Computed values

A neutral silicon monovacancy (V_Si) in tetragonal CaRuFeSi2 (space group I-4m2) (supercell of 25 atoms) was studied in DFT-PBEsol, where its spin polarization near E_F equals -16.53 %, its net spin magnetisation per cell equals 2.914 Bohr magnetons and its maximum atom-resolved spin moment equals 1.669 Bohr magnetons.
Within DFT-PBEsol, the cubic MnAu2Ga(110) surface (space group Fm-3m) (film 4.5 angstroms in thickness) (remark: doubtful) is found to have a spin polarization near E_F of -7.98 %.
Within DFT (LDA), coulsonite (FeV2O4) (remark: doubtful: the result may have an error that comes from the set-up or the analysis) is found to have a spin polarization near E_F of -73.04 %.
Within DFT-PBEsol, molybdenum replacing vanadium (Mo_V) in a sheet of VSe5 (1 in every 6 substituted) is found to have a spin polarization near E_F of 34.88 %, a net spin magnetisation per cell of 3.759 Bohr magnetons and a maximum atom-resolved spin moment of 0.979 Bohr magnetons.
A neutral Cr vacancy (site 2 of 2) in Cr2NbMoN4 (space group P3m1) (32-atom cell) was studied in r2SCAN+rVV10 (remark: doubtful), where its spin polarization near E_F equals 1.46 % and its maximum atom-resolved spin moment equals 2.295 Bohr magnetons.
Within DFT-PBEsol, orthorhombic Sr2GdO4 (space group Pbam) (remark: doubtful: differences from other cells or methods may come from unequal k-meshes, smearings or other settings) is found to have a spin polarization near E_F of 93.73 %.
Within DFT-r2SCAN, tetragonal CrCo8 (space group I4/mmm) (remark: doubtful: the cells may be in different spin or electronic states, so their differences needn't come from the stated change) is found to have a spin polarization near E_F of -17.45 % and a maximum atom-resolved spin moment of 2.425 Bohr magnetons.
The (010) surface of Fe5PtPdNi3 (space group Amm2) (3.6 Å film) was studied in DFT-r2SCAN (remark: doubtful), where its spin polarization near E_F equals -62.45 %.
Within DFT (LDA), a neutral manganese-on-palladium antisite (Mn_Pd) in tetragonal SrPdMnGe2 (space group I-4m2) (supercell of 25 atoms) (remark: doubtful: the run may have ended in a false, metastable or unconverged electronic or spin state) is found to have a spin polarization near E_F of -5.44 % and a net spin magnetisation per cell of 18.16 Bohr magnetons.
Within DFT-PBEsol, manganese replacing vanadium (Mn_V) in hexagonal Ti3VC2 (space group P6_3/mmc) (1 in every 8 substituted) is found to have a spin polarization near E_F of -1.95 %, a net spin magnetisation per cell of 2.614 Bohr magnetons and a maximum atom-resolved spin moment of 3.061 Bohr magnetons.
Within HSEsol, the (11-20) surface of CoCu2 (space group P-6m2) (7.4 Å film) (remark: doubtful) is found to have a spin polarization near E_F of -3.30 %.
the tetragonal Fe6PtPdNi2(110) surface (space group P4mm) (film 5.6 angstroms in thickness) was studied in AM05 (remark: doubtful), where its spin polarization near E_F equals -66.77 %.
Within DFT-r2SCAN, phosphorus replacing carbon (P_C) (next to 3 V and 3 Zr) in trigonal Zr3VIn2C2 (space group P3m1) (1 in every 8 substituted) is found to have a spin polarization near E_F of 0.05 % and a maximum atom-resolved spin moment of 1.434 Bohr magnetons.
Silver replacing iron (Ag_Fe) in B2 FeSi (12.5% Ag-doped) was studied in DFT (LDA), where its spin polarization near E_F equals 11.83 %, its net spin magnetisation per cell equals 0.916 Bohr magnetons and its maximum atom-resolved spin moment equals 0.504 Bohr magnetons.
the orthorhombic FeCoNi4(110) surface (space group Pmm2) (film 6.0 angstroms in thickness) was studied in HISS (remark: doubtful), where its spin polarization near E_F equals 2.82 %.
Within DFT-PBEsol, hexagonal ErCuSi (space group P6_3/mmc) is found to have a spin polarization near E_F of -76.42 % and a maximum atom-resolved spin moment of 2.643 Bohr magnetons. When it is measured, the ordered moment is 9.1 μB (for Er, neutron powder diffraction).
A neutral palladium-on-gold antisite (Pd_Au) (site 1 of 2) in tetragonal MnPd12Au3 (space group P4/mmm) (supercell of 32 atoms) was studied in DFT-PBEsol (remark: doubtful), where its spin polarization near E_F equals 3.84 % and its net spin magnetisation per cell equals 9.526 Bohr magnetons.
Within DFT-r2SCAN, the tetragonal Fe5Co3PdNi(110) surface (space group P4mm) (film 7.6 angstroms in thickness) (remark: doubtful) is found to have a spin polarization near E_F of -42.95 %.
the tetragonal SrTiNiAs2(100) surface (space group I-4m2) (film 5.9 angstroms in thickness) was studied in DFT-r2SCAN (remark: doubtful), where its spin polarization near E_F equals -27.64 %.
tetragonal EuGa4 (space group I4/mmm) was studied in DFT-PBEsol, where its spin polarization near E_F equals 68.36 % and its maximum atom-resolved spin moment equals 6.821 Bohr magnetons.
rhombohedral SrMoF6 (space group R-3) was studied in DFT (LDA), where its spin polarization near E_F equals 99.66 % and its maximum atom-resolved spin moment equals 1.632 Bohr magnetons.
the tetragonal CoCu8(001) surface (space group I4/mmm) (film 5.3 angstroms in thickness) was studied in r2SCAN+rVV10, where its spin polarization near E_F equals -8.31 % and its maximum atom-resolved spin moment equals 1.935 Bohr magnetons.
Within DFT-PBEsol, the tetragonal Zr4VCN4(110) surface (space group I4mm) (film 9.0 angstroms in thickness) (remark: doubtful: the cells may be in different spin or electronic states, so their differences needn't come from the stated change) is found to have a spin polarization near E_F of 1.63 %.
Within DFT-r2SCAN, a neutral Ag vacancy (site 1 of 2) in RhPd12Ag3 (space group P4/mmm) (32-atom cell) is found to have a spin polarization near E_F of -27.09 % and a maximum atom-resolved spin moment of 1.365 Bohr magnetons.
Within DFT-r2SCAN, a (101) film of Zr2TiZn3 (about 12 Å thick ({310} on the underlying cubic axes), with Cu for the outermost Zn) is found to have a spin polarization near E_F of -4.85 % and a maximum atom-resolved spin moment of 1.255 Bohr magnetons.
the trigonal MnCu3Al6(11-20) surface (space group P3m1) (film 4.1 angstroms in thickness) was studied in DFT-r2SCAN, where its spin polarization near E_F equals -19.33 % and its maximum atom-resolved spin moment equals 3.946 Bohr magnetons.
the trigonal CoAg3Cu2(11-20) surface (space group P3m1) (film 6.8 angstroms in thickness) was studied in DFT-PBEsol (remark: doubtful), where its spin polarization near E_F equals -46.45 %.
Within DFT-PBEsol, Ni substituting for Co in Fe2Co (space group P-6m2) (25% Ni) is found to have a spin polarization near E_F of 8.10 % and a maximum atom-resolved spin moment of 1.948 Bohr magnetons.
The (110) surface of FeNiZn2 (space group P4/mmm) (3.7 Å film) was studied in DFT-r2SCAN (remark: doubtful), where its spin polarization near E_F equals -21.30 %.
A (0001)-oriented film of Pt2Cu (thickness of about 13 Å, with substitution of the outermost Pt by Ni) was studied in DFT-HSE06, where its spin polarization near E_F equals -23.58 % and its maximum atom-resolved spin moment equals 1.089 Bohr magnetons.
Within DFT-PBEsol, the rhombohedral Fe5Pt(11-20) surface (space group R-3m) (film 3.9 angstroms in thickness) (remark: not the ground state; doubtful) is found to have a spin polarization near E_F of -52.34 %.
Within DFT-r2SCAN, Fe substituting for Ni (site 3 of 3) in Pt6Ni5Si (space group C2/m) (1 in 15) is found to have a spin polarization near E_F of -55.73 % and a maximum atom-resolved spin moment of 3.401 Bohr magnetons.